DFT results

With DFT-PBEsol, we obtain for PdCs₂H₂ (Pnnm) a mean atomic volume of 31 Å³ per atom.
With PET-OMAD-S (machine-learned potential), we obtain for AgAuZrHf (P4mm) a mean atomic volume of 19 Å³ per atom.
With DFT-r2SCAN, we obtain for Pt₃NiPd₈ (P1) (remark: doubtful) a mean atomic volume of 15 Å³ per atom.
Calculations on Sc₂S₂Se (Immm) with DFT-PBEsol yield a mean atomic volume of 22 Å³ per atom.
Calculations on L12-ordered Pt₃Cr with PET-OMat-S (machine-learned potential) yield a mean atomic volume of 15 Å³ per atom. In experiments on Pt3Cr (Pm-3m), the volume is 14.52 Å³/atom (diffraction).
Calculations on Na2PdH4 (I4/mmm) with DFT-PBEsol yield a mean atomic volume of 13 Å³ per atom.
With DFT-HSE06, we obtain for In₂AuCu₃Ir₂Sc₈ (Pm) a mean atomic volume of 19 Å³ per atom.
With DFT-r2SCAN, we obtain for Ag5Al (C2/m) a mean atomic volume of 17 Å³ per atom.
With DFT-HSE06, we obtain for AgCo₃ (Pmmn) a mean atomic volume of 14 Å³ per atom.
With PET-OMat-S (machine-learned potential), we obtain for Ti₃Co₂Ge₄ (C2/m) a mean atomic volume of 15 Å³ per atom.
Calculations on SrMg2Au4Al (R-3m) with DFT-r2SCAN yield a mean atomic volume of 21 Å³ per atom.
Calculations on Sn₆Al₂Zn₈Sr₃Ba (Fmm2) with DFT-PBEsol yield a mean atomic volume of 23 Å³ per atom.
Calculations on GaS (gallium(II) sulfide) (C2/m) with BEEF-vdW yield a mean atomic volume of 24 Å³ per atom. In the lab, GaS (P63/mmc) shows a volume of 21.57 Å³/atom (diffraction).
With HSE06+D3, we obtain for ordered Hf₀.₅Zr₀.₅S₂ (C2/m) a mean atomic volume of 23 Å³ per atom.
With DFT-PBEsol, we obtain for RhCu5Al6 (Cmmm) a mean atomic volume of 13 Å³ per atom.
Calculations on Ti2Co2Al (P4/mbm) with EAM (force field) (remark: doubtful: it relaxed to a cell whose proportions differ from the given one's by over 8%) yield a mean atomic volume of 15 Å³ per atom.
Calculations on HgGa2Po4 (I-42m) with DFT-r2SCAN yield a mean atomic volume of 35 Å³ per atom.
With EAM (force field), we obtain for WTa₆Zr (Pm3̄) a mean atomic volume of 19 Å³ per atom.
Calculations on AlGa₅Mg₆ (Immm) with DFT-r2SCAN yield a mean atomic volume of 18 Å³ per atom.
Calculations on ZnCoIr₂ (P4mm) with DFT-PBEsol yield a mean atomic volume of 13 Å³ per atom.
Calculations on SnCaSr (P6̄2m) with DFT-PBEsol yield a mean atomic volume of 34 Å³ per atom. Measurements on SnCaSr (Pnma) find a volume of 35.12 Å³/atom (diffraction).
Calculations on Co₂La₄Mg₃ (P2/m) with SevenNet-l3i5 (machine-learned potential) yield a mean atomic volume of 27 Å³ per atom.
With DFT-r2SCAN, we obtain for Ga2Al6N6AsP (Cm) a mean atomic volume of 13 Å³ per atom.
Calculations on SrTaNO2 (Pmc21) with DFT-r2SCAN yield a mean atomic volume of 13 Å³ per atom.
Calculations on InScSe₂ (R3̄m) with DFT-PBEsol yield a mean atomic volume of 24 Å³ per atom.
Calculations on Li₆Co₄Ti₅Hf (Amm2) with DFT-PBEsol yield a mean atomic volume of 15 Å³ per atom.
With PET-OMat-S (machine-learned potential), we obtain for Ru₃IrDy₂Si₄ (C222) a mean atomic volume of 17 Å³ per atom.
With DFT-r2SCAN, we obtain for GaTa₄B (P4/mcc) a mean atomic volume of 15 Å³ per atom.
Calculations on Ag₄Mg₂Ca (I4/mmm) with PET-OMat-S (machine-learned potential) yield a mean atomic volume of 21 Å³ per atom.
Calculations on MgHgCdO₃ (Cc) with DFT-PBEsol yield a mean atomic volume of 15 Å³ per atom.
Calculations on Cd₄Mn₃Sc₂ (Fmmm) with DFT-PBEsol (remark: doubtful: it relaxed to a cell whose proportions differ from the given one's by over 8%) yield a mean atomic volume of 17 Å³ per atom.
Calculations on ZrNaS₂ (R3̄m) with r2SCAN+SOC yield a mean atomic volume of 20 Å³ per atom.